formula  space group  system  theory  remark  average volume per atom [Å3/atom]  lab value
CdMg4S4Se  I-4m2, no. 119  biaxial ε_∥ = -1.5%, (110) plane  PBEsol  -  23  -
Sc4Ti2MgZnN2  I4/mmm  -  HISS  -  16  -
V5Al  Cmmm, no. 65  pressure: 20 GPa  HISS  -  12  -
NaHgSbO4  I-4, no. 82  -  MACE-MPA-0 (machine-learned potential)  doubtful: it relaxed to a cell whose proportions differ from the given one's by over 8%  20  -
Cs2MoOBr5  I4mm, no. 107  -  CHGNet 0.3.0 (machine-learned potential)  -  37  -
SrAg2Te2  P-3m1, no. 164  -  PBEsol  -  28  -
LaTaO4 (lanthanum tantalate)  Cmc21, no. 36  biaxial ε_∥ = -2.4%, (010) plane  PBEsol  -  13  unstrained LaTaO4 (Cmc21): volume 13.61 Å³/atom (diffraction)
GaAlN2  P-4m2, no. 115  biaxial ε_∥ = +1.6%, (001) plane  PET-OMat-S (machine-learned potential)  -  11  -